{"formula": "LiCu15Al16Se24S8", "sg": "P1", "xc": "B3LYP", "volume [Å³ per atom]": 22.0}
{"formula": "NdIr3", "sg": "R-3m", "xc": "DFT (r2SCAN)", "volume [Å³ per atom]": 18.2}
{"formula": "Ca2PdSi", "sg": "P21/m", "xc": "DFT (r2SCAN)", "volume [Å³ per atom]": 24.7}
{"formula": "Mg7NiIn8F40", "sg": "P-1", "xc": "DFT (r2SCAN)", "volume [Å³ per atom]": 13.1}
{"formula": "La4Cu3Si", "sg": "Pmm2", "xc": "DFT (r2SCAN)", "volume [Å³ per atom]": 25.5}
{"formula": "Mg2PdCu3", "sg": "R-3m", "xc": "DFT (r2SCAN)", "volume [Å³ per atom]": 14.7}
{"formula": "ScInTe3", "sg": "Cmc21", "xc": "r2SCAN+rVV10", "volume [Å³ per atom]": 33.0}
{"formula": "MgFe2Se4", "sg": "P-1", "xc": "DFT (r2SCAN)", "volume [Å³ per atom]": 21.8}
{"formula": "CaPtAl", "sg": "Pnma", "xc": "DFT (r2SCAN)", "volume [Å³ per atom]": 19.9, "experiment": "volume 19.82 Å³/atom (293 K, diffraction)"}
{"formula": "rock-salt LaTe", "sg": "Fm-3m", "xc": "DFT (r2SCAN)", "volume [Å³ per atom]": 34.2, "experiment": "volume 33.32 Å³/atom (diffraction)"}
{"formula": "Mn2FeCoP2", "sg": "Pmc21", "xc": "DFT (r2SCAN)", "volume [Å³ per atom]": 11.7}
{"formula": "CuGe12Si16P3", "sg": "P1", "xc": "DFT (r2SCAN)", "volume [Å³ per atom]": 20.7}
{"formula": "Lu7Y8RuO16(O2)8", "sg": "Cm", "xc": "DFT (r2SCAN)", "volume [Å³ per atom]": 12.5}
{"formula": "YNbSi", "sg": "P4/nmm", "xc": "DFT (PBEsol)", "volume [Å³ per atom]": 20.2}
{"formula": "BaUO3", "sg": "Pnma", "xc": "DFT (r2SCAN)", "volume [Å³ per atom]": 17.2}
{"formula": "InSiS3", "sg": "R-3", "xc": "r2SCAN+rVV10", "volume [Å³ per atom]": 21.7}
{"formula": "Ni18MnO20", "sg": "I4/mmm", "xc": "r2SCAN+U", "volume [Å³ per atom]": 9.3}
{"formula": "bcc Co", "xc": "DFT (r2SCAN)", "volume [Å³ per atom]": 11.0, "experiment": "Co (Fm-3m): volume 11.17 Å³/atom (diffraction)"}
{"formula": "FeV15Si8O56", "sg": "R3", "xc": "DFT (r2SCAN)", "volume [Å³ per atom]": 13.4}
{"formula": "Ti5Si3C", "sg": "P63/mcm", "xc": "DFT (r2SCAN)", "volume [Å³ per atom]": 13.8}
{"formula": "LaTh4N5", "sg": "I4/m", "xc": "DFT (r2SCAN)", "volume [Å³ per atom]": 17.5}
{"formula": "CoNiGa2", "sg": "P4/mmm", "xc": "DFT (r2SCAN)", "volume [Å³ per atom]": 11.8}
{"formula": "Sr16Sc15GaO40", "sg": "Cm", "xc": "DFT (r2SCAN)", "volume [Å³ per atom]": 14.3}
{"formula": "Co7Pt6", "sg": "R-3m", "xc": "DFT (r2SCAN)", "volume [Å³ per atom]": 13.1}